We ran r²SCAN on Cr2Pt4Si (space group I4/mmm) and found that its E_f is -0.48 eV per atom. We ran r²SCAN on Mo2 N3 Y1 (space group P2₁/c, no. 14) and found that its magnetic moment is 0.00 μ_B/atom. When Cr1 Mo1 Ti2 (space group P4/nmm, no. 129) is calculated with r²SCAN (remark: the magnetic order is undecided), the magnetic moment is 0.00 μ_B/atom. We ran r2SCAN+rVV10 on EuGe2-type SrGe₂ and found that its calculated band gap is 0.00 eV. When Sb4 Sr3 Y2 (space group Pnma, no. 62) is calculated with r²SCAN, the magnetic moment is 0.00 μ_B/atom. We ran r2SCAN+rVV10 on Gd1 O4 Zr1 (space group C2/m, no. 12) and found that its E_f is -3.44 eV per atom. When Mn2 O8 Si3 (space group P4̄, no. 81) is calculated with r²SCAN, the average volume per atom is 13.6 Å³/atom. We ran r²SCAN on ZrMnSb (space group F-43m) and found that its shear modulus μ is 48 GPa and its Young's modulus of elasticity is 122 GPa. When SiI4 (space group I-42m) is calculated with r²SCAN, the average volume per atom is 48.3 Å³/atom. In the lab, SiI4 (Pa-3) shows a volume of 42.98 Å³/atom (diffraction). We ran the RPA on two polymorphs on Ge2 N2 O1 (space group Cmc2₁, no. 36) and found that its RPA correction to the energy difference E − E_start is 0.0 meV atom⁻¹, its energy with respect to the starting phase in the random-phase approximation is 0.0 meV atom⁻¹ and its decrease in energy relative to the starting polymorph on applying the RPA is 0.0 meV atom⁻¹. When O4 Sn2 Zr1 (space group P4/nmm, no. 129) is calculated with r2SCAN+rVV10, the bulk modulus is 73 GPa. We ran G0W0 from HSE06 on Rb3SeS2 (space group Immm) (start: HSE06) and found that its minimum direct energy gap Eg from HSE06-based G₀W₀ is 4.18 eV and its minimum direct gap minus fundamental gap (G0W0 on HSE06) is 0.24 eV.